Computed values

C10H10Cl4N2Pt in C2/m (at 3 GPa) was studied in MACE-MPA-0+D3(BJ) (machine-learned potential), where its cell volume per atom equals 10.5 Å^3/atom. Measurements on C10H10Cl4N2Pt (C2/m) at ambient pressure find a volume of 11.74 Å³/atom (173 K, diffraction).
In2BSbAs2 in Imm2 was studied in r2SCAN meta-GGA, where its cell volume per atom equals 25.0 Å^3/atom.
Within rev-vdW-DF2, S in P3221, #154 (pressurized to 1 GPa) is found to have a cell volume per atom of 22.0 Å^3/atom. When S (Fddd) at ambient pressure is measured, the volume is 26.15 Å³/atom (293 K, diffraction).
Within HSE06 hybrid DFT, RbMg4P3 in R-3m, #166 is found to have a calculated lowest direct bandgap of 2.106 eV.
Gd2NiZn3 in Pmm2, #25 (+1.5% [010] uniaxial strain) was studied in DFT (PBEsol), where its net magnetization equals 2.40 μB per atom.
Within SevenNet-l3i5 (machine-learned potential), V5W3 in P4/mmm (remark: without LO-TO splitting) is found to have a top zone-centre optical mode of 209 cm-1.
SO2 in P42/mnm, #136 was studied in r2SCAN meta-GGA, where its density of electronic states g(E) within roughly 0.2 eV on either side of the Fermi level equals 0.099 states/eV per atom.
NbVRu4Zn2 in P4/mmm, #123 (+1% [110] uniaxial strain) was studied in r2SCAN meta-GGA, where its cell volume per atom equals 14.0 Å^3/atom.
Within DFT (PBEsol), La4PdO8 in Cmmm, #65 is found to have a cell volume per atom of 13.9 Å^3/atom.
NbVRu3Si2 in R3m, #160 (+1% (0001) biaxial strain) was studied in MS-PBEl, where its calculated bandgap equals 0.22 eV.
Within DFT (PBEsol), U2NBiS2 in P-4m2, #115 is found to have a cell volume per atom of 18.9 Å^3/atom.
HfZrTiRuN4 in P2/m (+3% biaxial strain in the (001) plane) was studied in DFT (PBEsol), where its cell volume per atom equals 10.8 Å^3/atom.